{"compound": "CuIn2AsTe2", "space_group": "I-4m2", "method": "HSE06 hybrid DFT", "theoretical bandgap energy [eV]": 0.57}
{"compound": "Zn7Ni8CrO16", "space_group": "C2/m", "method": "HSE06 hybrid DFT", "theoretical bandgap energy [eV]": 1.30}
{"compound": "Ca24Ru5ReO36", "space_group": "P-3", "method": "HSE06 hybrid DFT", "theoretical bandgap energy [eV]": 0.88}
{"compound": "CdSbO2F", "space_group": "P2_1/m", "method": "HSE06 hybrid DFT", "theoretical bandgap energy [eV]": 3.26}
{"compound": "InTaO3", "space_group": "C2/m", "method": "HSE06 hybrid DFT", "theoretical bandgap energy [eV]": 2.50}
{"compound": "LaSc3Te6", "space_group": "P21/c", "method": "HSE06 hybrid DFT", "theoretical bandgap energy [eV]": 0.82}
{"compound": "Ca2Mg(CO3)3", "space_group": "P31c", "method": "HSE06 hybrid DFT", "theoretical bandgap energy [eV]": 6.69}
{"compound": "NbAs2", "space_group": "C2/m", "method": "r2SCAN meta-GGA", "theoretical bandgap energy [eV]": 0.00, "experimental value": "band gap 0 eV (a metal, no gap)"}